When SiO2 (P3121) is measured, the band gap is 9.0 eV (quartz, approximate).
Task: estimate the DFT-HSE06 result for quartz (SiO₂) (#152).
Answer: calculated band gap 7.78 eV

When V5O9 (P-1) is measured, the volume is 9.99 Å³/atom (diffraction).
Task: estimate the PBE0 result for Magnéli phase V₅O₉ (#2).
Answer: volume 10.1 Å³ per atom

Task: estimate the r2SCAN+rVV10 result for sulvanite Cu₃VS₄ (#215).
Answer: shear modulus 29 GPa and Young's modulus 72 GPa

Q: What does derived from the RPA on the spins' coupling (on r2SCAN+U's orbitals) give for K2NaMnF6 (I4/mmm)?
A: The lead of the best antiparallel order over parallel spins by the RPA is 1.7 meV per magnetic atom.

Task: estimate the PBEsol+DMFT at 600 K with a fixed double counting result for La₂TiN₃ (#15) (double counting: fixed, bands: pbesol, kelvin: 600).
Answer: magnetic ions' share of the states at the poorer edge of the gap by DMFT, taken as 0 if there is no gap or a wide band sets it 0.00 %

Task: estimate the DFT-r2SCAN result for sulvanite Cu₃NbS₄.
Answer: magnetic moment 0.00 μB per atom

Task: estimate the DFT-r2SCAN result for MgGeO₃ ilmenite.
Answer: shear modulus 108 GPa and Young's modulus 271 GPa

Task: estimate the DFT-r2SCAN result for TaMn (#221).
Answer: resistivity times mean free path 17.1 10⁻¹⁶ Ω m², resistivity times mean free path, along the best axis 17.1 10⁻¹⁶ Ω m², resistivity times mean free path, along the worst axis 17.1 10⁻¹⁶ Ω m² and spin polarisation of the current, negative for the minority spin 0.00 %

Task: estimate the DFT-r2SCAN result for RbSbS₃ (#4).
Answer: change of the gap with temperature near 300 K at a fixed lattice, with r2SCAN's phonons -0.889 meV/K

Q: What does r2SCAN+rVV10 give for Heusler Ni₂ZnGe?
A: The density is 9.08 g/cm³, the energy above competing phases is 43 meV/atom, the cohesive energy is 4.12 eV/atom and the states at Fermi level is 0.44 per eV per atom.

Task: estimate the diffusion Monte Carlo on cohesion (with LDA's fixed nodes) result for Sr₂(O₂)F₂ (#12).
Answer: cohesive energy by diffusion Monte Carlo 4.92 eV per atom

Task: estimate the DFT-r2SCAN result for Hf₄C₃N (#166).
Answer: magnetic moment 0.00 μB per atom

Task: estimate the DFT-r2SCAN result for PuCo₂B₂ (#139).
Answer: magnetic moment 1.02 μB per atom

Q: What does DFT-HSE06 give for ordered CdTe₀.₂₅Se₀.₂₅S₀.₅ (#82)?
A: The calculated band gap is 1.68 eV.

Task: estimate the r2SCAN+rVV10 result for MgCoGe (P4/nmm).
Answer: bulk modulus 95 GPa

Task: estimate the PBEsol+DMFT at 600 K with a fixed double counting, paramagnetic result for Co₂Si₃ (#54).
Answer: paramagnet's gap by DMFT 0.0 eV, mass enhancement by DMFT 1.22, electronic heat capacity coefficient γ by DMFT, per formula unit 6.9 mJ/(mol K²), largest instantaneous local moment along one axis by DMFT 1.32 μB and paramagnet's largest lasting local moment along one axis by DMFT 0.10 μB